Simulation summary

DFT (LDA) run on GeScInS4 (space group R3m) finished: average volume per atom = 20.4 A^3/atom
PET-MAD-S 1.6 (machine-learned potential) run on CsKAgSbCl6 (space group P4/nmm) finished: average volume per atom = 30.1 A^3/atom
DFT (PBEsol) run on HgS (space group P3121) finished: average volume per atom = 20.6 A^3/atom; vs expt.: volume = 23.55 Å³/atom (diffraction)
CHGNet 0.3.0 (machine-learned potential) run on cubic CaRuO3 (space group Pm-3m) finished: average volume per atom = 12.2 A^3/atom; vs expt.: CaRuO3 (Pnma): volume = 11.29 Å³/atom (diffraction)
DFT (r2SCAN) run on Hf2Ag (space group I4/mmm) finished: average volume per atom = 20.5 A^3/atom
DFT (PBE) run on chalcopyrite CuGaSe2 (space group I-42d), at 4 GPa finished: average volume per atom = 21.4 A^3/atom; vs expt.: CuGaSe2 (I-42d) at ambient pressure: volume = 21.76 Å³/atom (293 K, diffraction)
DFT (PBEsol) run on ZrTiGe2Si2 (space group F222), (001)-plane biaxial strain: +0.75% finished: average volume per atom = 16.2 A^3/atom
MACE-MPA-0+D3(BJ) (machine-learned potential) run on InGa2AlO6 (space group Cm), at 6 GPa finished: average volume per atom = 10.3 A^3/atom